hexagonal-diamond Ge in P63/mmc (+3.6% biaxial strain in the (0001) plane) was studied in PBEsol, where its relative change in the (0001) interplanar spacing equals -1.039 %. As measured, Cu2PbGeS4 (phase not stated) has a band gap of 1.55 eV (trigonal). Cu₂PbGeS₄ in #82 was studied in HSE06, where its calculated band gap equals 1.41 eV. Within PW91, TiCo in #221 (remark: not the ground state) is found to have a DOS within ~0.2 eV of EF of 0.996 states/eV per atom, a mean magnitude of the group velocity on the Fermi surface of 3.297 10⁵ m/s, a DOS spin polarization near EF of 24.64 % and a largest local magnetic moment (spin contribution) of 0.800 μB. Within PBE, Cu in Fm-3m (-0.8% biaxial strain in the (001) plane) is found to have a DOS within ~0.2 eV of EF of 0.304 states/eV per atom, a mean magnitude of the group velocity on the Fermi surface of 10.89 10⁵ m/s, a strain energy of 0.837 meV atom⁻¹ and a mean in-plane normal stress in the tension-positive convention of -1.169 GPa. cubic perovskite BaTiO₃ (-2.4% strain along [110], no Poisson relaxation) was studied in SevenNet-l3i5 (machine-learned potential), where its strain energy equals 7.436 meV atom⁻¹ and its longitudinal stress in uniaxial tension (+) or compression (−) equals -7.751 GPa. Within LDA, AgCuAl₂ in #123 (using the NiCuAl₂ cell parameters) is found to have a DOS within ~0.2 eV of EF of 0.304 states/eV per atom and a mean magnitude of the group velocity on the Fermi surface of 7.179 10⁵ m/s. Within PBEsol, InAlCO in #156 ((0001) biaxial strain, ε = -2.4%) is found to have a V/N of 13.3 Å³/atom. Hf₃SnO₈ in #221 was studied in LDA, where its hole conductivity effective mass (directional harmonic mean) equals 0.879 m0. Within PBEsol, MgZn₃O₄ in #8 ((100) biaxial strain, ε = -1.2%) is found to have a lowest zone-centre optic mode frequency (negative when imaginary) of 94.45 cm⁻¹. InGa₂Al₃N₆ in #156 was studied in PBEsol, where its lattice parameter along the a axis equals 3.198 Å, its c equals 15.65 Å, its mass per unit volume equals 5.021 g/cm^3, its ⟨dNN⟩ equals 1.925 Å, its minimum first-shell distance around N equals 1.873 Å and its longest N–neighbour distance in the first coordination sphere equals 2.174 Å. NiAg in #166 was studied in vdW-DF2, where its stiffness matrix element C33 equals 154.0 GPa, its stiffness matrix element C44 equals 27.45 GPa, its largest local magnetic moment (spin contribution) equals 0.409 μB, its ν (Hill average) equals 0.343, its polycrystalline longitudinal elastic wave velocity vl equals 4.055 km/s and its polycrystalline transverse sound velocity equals 1.981 km/s. Within LDA, KMoAsCl2 in P-6m2 (on the lattice of KTiAsCl2) is found to have a net spin moment of 0.24 Bohr magnetons per atom. Within PBEsol, Sc₅InN₆ in #12 is found to have a V/N of 11.5 Å³/atom. Within B3LYP, In₃AlGa₂P₆ in #157 is found to have a calculated band gap of 2.17 eV. Within PET-MAD-S 1.6+D3(BJ) (machine-learned potential), WMoS₂Se₂ in #8 (+1.2% [010]/[001] shear strain) is found to have a strain energy of 0.728 meV atom⁻¹ and a shear stress τ of 0.986 GPa. AgSb3 in Pm-3m was studied in r2SCAN (remark: doubtful), where its DOS within ~0.2 eV of EF equals 0.577 states/eV per atom and its mean magnitude of the group velocity on the Fermi surface equals 6.926 10⁵ m/s. Within r2SCAN, Na₄HgSb₂ in #166 is found to have a mass per unit volume of 3.771 g/cm^3, a ⟨dNN⟩ of 2.970 Å, a lattice parameter along the a axis of 5.396 Å, a c of 28.09 Å and a mean first-shell distance ⟨R⟩ for the Sb site of 2.663 Å. When unstrained BiFeO3 (R3c) is measured, the volume is 12.40 Å³/atom (10 K, diffraction). Within PBEsol, rhombohedral BiFeO₃ in #161 ((0001) biaxial strain, ε = +2.25%) is found to have a V/N of 12.4 Å³/atom. NiSb2 in Pnnm (+1.6% biaxial strain in the (010) plane, other dimensions held) was studied in r2SCAN, where its lowest zone-centre optic mode frequency (negative when imaginary) equals 84.69 cm⁻¹. Pb₅STe₄ in #139 (at 1.5 gigapascals) was studied in PBE, where its V/N equals 32.7 Å³/atom. Within SCAN, HfGe₂SiO₈ in #12 is found to have an electron effective mass m* of 0.36 m0. Within r2SCAN, K₆MnO₄ in #186 is found to have a net spin moment of 0.45 Bohr magnetons per atom. Within PET-OMat-S (machine-learned potential), Mg₁₄ZnIn in #38 (remark: without LO-TO splitting) is found to have an ω_max(Γ) of 257 cm⁻¹. Within PBEsol, FeSi₂ in #69 (using the FeGe₂ cell parameters) is found to have a DOS within ~0.4 eV of EF of 0.454 states/eV per atom and a largest local magnetic moment (spin contribution) of 1.260 μB. Within PBE, SnGeSi₂O₈ in #5 is found to have a lattice parameter along the a axis of 7.292 Å, a b of 7.273 Å, a c of 7.361 Å, a mass per unit volume of 3.195 g/cm^3, a ⟨dNN⟩ of 1.674 Å and a cell angle beta (conventional cell) of 90.04 deg. Within PBEsol, Fe₂PtPdNi₄ in #47 is found to have a longest Fe–neighbour distance in the first coordination sphere of 2.568 Å. scheelite-type ThGeO₄ ((001) biaxial strain, ε = +1.5%) was studied in r2SCAN, where its strain energy equals 5.498 meV atom⁻¹ and its mean in-plane normal stress in the tension-positive convention equals 4.537 GPa. ThSbTe in #129 ((100) biaxial strain, ε = -1%) was studied in SevenNet-0 (machine-learned potential), where its V/N equals 30.0 Å³/atom. Within PBE, cubic perovskite CaSnO₃ is found to have a formation enthalpy of -2.01 eV per atom. Ge₃Si₃N₈ in #174 (uniaxially strained by +1% along [0001]) was studied in PBEsol, where its calculated band gap equals 3.11 eV. Within PBE, ZnSiN₂ in #160 (+1.6% biaxial (0001) strain at constant perpendicular cell length) is found to have a ⟨dNN⟩ of 1.808 Å, a minimum first-shell distance around N of 1.671 Å and a longest N–neighbour distance in the first coordination sphere of 2.151 Å. Within optB88-vdW, SnGe₃S₄ in #6 is found to have a hole conductivity effective mass (directional harmonic mean) of 0.444 m0, a GH of 17.53 GPa, a VRH Young's modulus of 42.59 GPa and a ν (Hill average) of 0.215.